Computed values

| Compound | Symmetry | System | Functional | Remark | Result | experiment |
|---|---|---|---|---|---|---|
| orthorhombic MoWCr₁₀ | Pmma | (2+2) SL | BEEF-vdW | - | density of states within about 0.4 eV of the Fermi level 0.789 states/eV per atom | - |
| tetragonal YbPtPb₂ | P4/mmm | - | SCAN | 4f levels left out | calculated band gap 0.00 eV | - |
| monoclinic MnRuAs₄ | P2/m | - | DFT-r2SCAN | - | lattice constant a 5.360 Å; lattice constant b 3.084 Å; lattice constant c 6.195 Å; density 7.389 g/cm³; mean distance to the nearest neighbour 2.456 Å; β of the conventional cell 90.48 ° | - |
| B19 TiAu | - | - | HSEsol | - | density of states within about 0.4 eV of the Fermi level 0.520 states/eV per atom; spin polarisation near the Fermi level 3.04 %; largest spin moment on one atom 1.085 μB | ordered moment = 0.15 μB (orthorhombic Pmma, for Ti, neutron diffraction) |
| rhombohedral Ti₃Te₂Se | R32 | - | DFT-PBEsol | - | formation energy -0.85 eV per atom | - |
| Ba2Ca2SeSTe2 | P-1 | 2 + 2 superlattice | PET-OMAD-S (machine-learned potential) | - | formation energy -1.86 eV per atom | - |
| trigonal PdAu | P3̄m1 | (3+3) SL | DFT-r2SCAN | - | density of states within about 0.4 eV of the Fermi level 0.740 states/eV per atom | - |
| orthorhombic MoWBC₂ | Pmm2 | (2+2) SL | optPBE-vdW | - | density of states within about 0.4 eV of the Fermi level 0.481 states/eV per atom | - |
| CdGeN2 | I-42d | - | DFT-r2SCAN | - | volume 13.1 Å³ per atom | - |
| Nb2GaC | R3m | - | DFT-r2SCAN | - | formation energy -0.64 eV per atom | - |
| orthorhombic W₂IrPt | Pmm2 | (3+3) SL | DFT-PBEsol | - | formation energy -0.31 eV per atom | - |
| trigonal Ni₂Ga₂Al | P3̄m1 | - | DFT-PBEsol | - | density of states within about 0.4 eV of the Fermi level 0.279 states/eV per atom | - |
| rhombohedral Ti₂Ru₃BiSb | R3m | (2+2) SL | DFT-PBEsol | - | volume 17.0 Å³ per atom | - |
| cubic Mn₂VSi | F4̄3m | - | PBEsol+DMFT | - | largest lasting moment of a d shell in the paramagnet 1.599 μB; largest instantaneous moment of a d shell 2.384 μB; mass enhancement of the quasiparticles 2.822 | - |
| tetragonal KNaTe | P4/nmm | - | sX-LDA | - | onset of strong absorption (10 per μm) 3.375 eV; reflectance at 589 nm 16.31 %; refractive index at 589 nm 2.355; extinction coefficient at 589 nm 0.002; refractive index at 193 nm 1.192; extinction coefficient at 193 nm 1.613 | - |
| tetragonal Hf₂Zr₂MnFe₃ | P4mm | (2+2) SL | MACE-MPA-0 (machine-learned potential) | - | elastic Debye temperature 353.5 K | - |